DFT results

| Formula | Symmetry | Method | Result | lab value |
|---|---|---|---|---|
| SnIn₂Pd₈ | C2/m, monoclinic | r2SCAN | nearest-neighbour bond length d(Pd–Sn) 2.69 Å; nearest-neighbour bond length d(Pd–In) 2.70 Å | - |
| Ti5NbSn2 | I4/mmm | r2SCAN | electric field gradient (EFG) Vzz at niobium nuclei -3.06 ×10²¹ V/m²; EFG asymmetry parameter η at the Nb site 0.00; magnitude of the Nb quadrupole coupling constant 23.7 MHz; highest Nb NQR frequency 3.95 MHz; electric field gradient (EFG) Vzz at tin nuclei 3.08 ×10²¹ V/m²; EFG asymmetry parameter η at the Sn site 0.90 | - |
| Ti4GaSi | P4/mcc | r2SCAN | reflectance (λ = 450 nm) 51 %; reflectance (λ = 550 nm) 53 %; reflectance (λ = 633 nm) 54 %; reflectance (λ = 650 nm) 53 % | - |
| AgVS2 | P-6m2 | r2SCAN shifted to the HSE06 gap | no(589 nm) 3.00; nc(589 nm) 3.04 | - |
| ScFe3B4 | Cmcm | r2SCAN | max. atomic-sphere spin moment ms 1.34 Bohr magnetons; average spin splitting in the highest 1 eV of occupied states 0.035 eV; average spin splitting in the lowest 1 eV of unoccupied states 0.037 eV; maximum spin polarisation of the current 13 %; energy by which the best altermagnetic configuration is favored over the best non-altermagnetic one 0.0 meV per magnetic atom | - |
| Cs2TlInF6 | Fm-3m | r2SCAN + SOC | r²SCAN bandgap including SOC 4.46 eV | - |
| Zn₂Ca₆N | Fm3̄m, cubic | r2SCAN | wavelength of the reflectance dip 410 nm; R_min at the reflectivity dip 30 % | - |
| heidornite (Na₂Ca₃B₅O₁₈S₂H₂Cl) | - | r2SCAN | hole eff. mass (b direction) 16 m₀ | - |
| Ga-jadeite (GaNaSi₂O₆) | - | r2SCAN | modulus of rigidity 74.6 GPa; E-modulus 188 GPa; Poisson's ratio σ 0.26; density 3.89 g/cm³; bulk modulus 127 GPa; universal anisotropy 0.31 | bulk modulus 122 GPa (clinopyroxene, 300 K) |
| Ni₄FeMn | C2/m, monoclinic | r2SCAN | atomic volume 11.3 A^3/atom | - |
| CuPt₃La₄ | Pm, monoclinic | r2SCAN | average atomic basin volume of lanthanum from Bader analysis 23.0 Å3; average atomic basin volume of platinum from Bader analysis 29.4 Å3; average atomic basin volume of copper from Bader analysis 22.2 Å3 | - |
| Ga2SbOCl7 | P21/m | r2SCAN+rVV10 | electric field gradient (EFG) Vzz at gallium nuclei 6.66 ×10²¹ V/m²; EFG asymmetry parameter η at the Ga site 0.45; magnitude of the Ga quadrupole coupling constant 27.6 MHz; highest Ga NQR frequency 14.2 MHz; electric field gradient (EFG) Vzz at antimony nuclei -32.2 ×10²¹ V/m²; EFG asymmetry parameter η at the Sb site 0.65 | - |